Simulation summary

ordered Zr₀.₅Ti₀.₅Si₀.₇₅Ge₀.₂₅ (Pm) by PET-OMat-S (machine-learned potential) -> incompressibility 136 GPa
Al2PAs (P3m1) by DFT-PBE -> incompressibility 75 GPa
ordered Ga₀.₂₅Al₀.₇₅Sb (P4̄m2) by DFT (LDA) -> incompressibility 56 GPa
La₄Ga₂N₅ (C2/m) by PET-OMat-S (machine-learned potential) -> incompressibility 90 GPa
Al₆PAs₅ (P3m1) by GFN1-xTB (tight binding) -> incompressibility 68 GPa
ordered InP₀.₅As₀.₅ (P4̄m2) by DFT (LDA) -> incompressibility 62 GPa
ordered Sn₀.₂Si₀.₈C (P3m1) by MACE-MPA-0 (machine-learned potential) -> incompressibility 193 GPa
ordered Sn₀.₂₅Ge₀.₇₅S (C2/m) by PET-MAD-S 1.6 (machine-learned potential) -> incompressibility 45 GPa
NiAg₇ (Cmmm) by EAM (force field) -> incompressibility 113 GPa
Ag₃Pd₃Sb₂ (I4̄m2) by MACE-MPA-0 (machine-learned potential) -> incompressibility 99 GPa
In₅Al₂P₄As₃ (R3m) by PET-OMat-S (machine-learned potential) -> incompressibility 58 GPa
cubic SrZrO3 (Pm-3m) by WC -> incompressibility 164 GPa [lab value: SrZrO3 (Pnma): bulk modulus = 157 GPa (powder, quoted from McKnight et al. and Knight and Bull)]
YB₆ (Pm3̄m) by DFT-PBEsol -> incompressibility 178 GPa [lab value: bulk modulus = 165.9 GPa (cubic CaB6-type, 300 K, synchrotron X-ray diffraction in diamond anvil cell)]
antifluorite Rh₂P by DFT-PBEsol -> incompressibility 248 GPa
wurtzite ZnTe (P6₃mc) by DFT (LDA) -> incompressibility 54 GPa [lab value: ZnTe (F-43m): bulk modulus = 51 GPa]
ScLaBiAlO₆ (R3) by SevenNet-l3i5 (machine-learned potential) -> incompressibility 137 GPa
δ-VN by MACE-MPA-0 (machine-learned potential) -> incompressibility 290 GPa [lab value: VN (B1, Fm-3m): bulk modulus = 268 GPa (film on MgO substrate)]
W₆C₅ (C2/m) by PET-OMat-S (machine-learned potential) -> incompressibility 349 GPa
In3P2As (P3m1) by PET-OMAD-S (machine-learned potential) -> incompressibility 61 GPa
ordered CuGa₀.₅Al₀.₅O₂ (P3̄m1) by DFT-PBEsol -> incompressibility 174 GPa
PbGeSi₁₄ (P4̄2m) by GFN1-xTB (tight binding) -> incompressibility 77 GPa
Te (Pm3̄m) by DFT-PBE -> incompressibility 50 GPa [lab value: Te (P3121): bulk modulus = 23 GPa (298 K, isothermal)]
Al (Fm-3m) by EAM (force field) -> incompressibility 75 GPa [lab value: bulk modulus = 75.2 GPa (isothermal)]
B1 LaN by DFT-PBE -> incompressibility 122 GPa [lab value: bulk modulus = 135 GPa (rocksalt (B1), powder, 300 K, high-pressure XRD)]